Computed values

r²SCAN+D3(BJ) run on MgSn3O4 (space group P4mm), at 0.5 GPa finished: length of lattice vector a = 3.818 Å, cell parameter along the c axis = 9.308 Å, ρ = 5.440 g/cm3, mean nearest-neighbour distance = 2.120 Å, minimum first-shell distance around Sn = 2.192 Å, maximum first-shell Sn–neighbour separation r_max = 2.253 Å
HSE run on Ba2BiInS5 (space group Cmc2_1, no. 36) finished: length of lattice vector a = 4.165 Å, lattice parameter b = 18.47 Å, cell parameter along the c axis = 12.89 Å, ρ = 5.083 g/cm3, mean nearest-neighbour distance = 2.681 Å; vs experiment: a = 4.253, b = 18.252, c = 12.685 Å (293 K, diffraction, on the paper's own axes), density 5.118 g/cm³ (single crystal, 293 K, X-ray density, single-crystal X-ray diffraction)
r²SCAN run on Cr4CP3 (space group C2, no. 5), P = 8 GPa finished: length of lattice vector a = 8.037 Å, lattice parameter b = 7.669 Å, cell parameter along the c axis = 5.801 Å, ρ = 6.225 g/cm3, mean nearest-neighbour distance = 2.120 Å, minimum first-shell distance around Cr = 2.011 Å
r²SCAN run on Y2Pt3PdAl2 (space group P3m1, no. 156), uniaxially strained by -1.5% along [0001] finished: length of lattice vector a = 4.335 Å, cell parameter along the c axis = 9.115 Å, ρ = 10.34 g/cm3, mean nearest-neighbour distance = 2.686 Å, minimum first-shell distance around Pd = 2.632 Å, maximum first-shell Pd–neighbour separation r_max = 3.047 Å
GGA-PBEsol run on Eu2Co3RuSi4 (space group C222, no. 21), uniaxially strained by +1% along [010] finished: length of lattice vector a = 5.560 Å, lattice parameter b = 9.969 Å, cell parameter along the c axis = 5.561 Å, ρ = 7.480 g/cm3, mean nearest-neighbour distance = 2.422 Å, minimum first-shell distance around Ru = 2.324 Å
r²SCAN run on A15 Mo3Ge, P = 4.5 GPa finished: length of lattice vector a = 4.912 Å, ρ = 10.10 g/cm3, mean nearest-neighbour distance = 2.529 Å, minimum first-shell distance around Ge = 2.746 Å, maximum first-shell Ge–neighbour separation r_max = 2.746 Å, relative volume change = -1.695 %; vs experiment: Mo3Ge (Pm-3n) at ambient pressure: a = 4.933 Å (polycrystal); Mo3Ge (cubic, Pm-3n) at ambient pressure: density 9.7 g/cm³
HSE06+D3 run on C2H6N4O2 (space group P21/c) finished: length of lattice vector a = 5.284 Å, lattice parameter b = 3.847 Å, cell parameter along the c axis = 12.14 Å, ρ = 1.696 g/cm3, mean nearest-neighbour distance = 1.085 Å, β angle of the conventional unit cell = 110.4 deg; vs experiment: a = 3.622, b = 6.832, c = 9.129 Å (296 K, X-ray diffraction, on the paper's own axes)
r²SCAN run on LaRhAuGa2 (space group P4/nmm) (remark: doubtful: the k-mesh, or the interpolation on it, may be too coarse) finished: length of lattice vector a = 4.443 Å, cell parameter along the c axis = 10.10 Å
GGA-PBEsol run on Mn3B4 (space group Immm) finished: length of lattice vector a = 2.917 Å, lattice parameter b = 2.935 Å, cell parameter along the c axis = 12.63 Å, ρ = 6.388 g/cm3, mean nearest-neighbour distance = 1.905 Å; vs experiment: a = 2.96, b = 3.032, c = 12.86 Å (diffraction, on the paper's own axes), density 6.12 g/cm³
GGA-PBEsol run on Nd2CuO4 (neodymium cuprate) (space group I4/mmm, no. 139), P = 1.5 GPa finished: length of lattice vector a = 3.886 Å, cell parameter along the c axis = 11.69 Å, ρ = 7.827 g/cm3, mean nearest-neighbour distance = 2.143 Å, minimum first-shell distance around O = 1.943 Å, maximum first-shell O–neighbour separation r_max = 2.293 Å; vs experiment: Nd2CuO4 (Nd2CuO4 type, I4/mmm) at ambient pressure: a = 3.939 Å; Nd2CuO4 (tetragonal, I4/mmm) at ambient pressure: density 7.3 g/cm³
r²SCAN+D3(BJ) run on CH8N4O4S (space group P-1, no. 2) finished: length of lattice vector a = 5.933 Å, lattice parameter b = 7.327 Å, cell parameter along the c axis = 7.668 Å, ρ = 1.854 g/cm3, mean nearest-neighbour distance = 1.172 Å, minimum first-shell distance around H = 1.011 Å
r²SCAN run on KAsHf2O6 (space group Amm2, no. 38) finished: length of lattice vector a = 8.129 Å, lattice parameter b = 5.691 Å, cell parameter along the c axis = 5.943 Å, ρ = 6.848 g/cm3, mean nearest-neighbour distance = 2.043 Å, minimum first-shell distance around O = 1.765 Å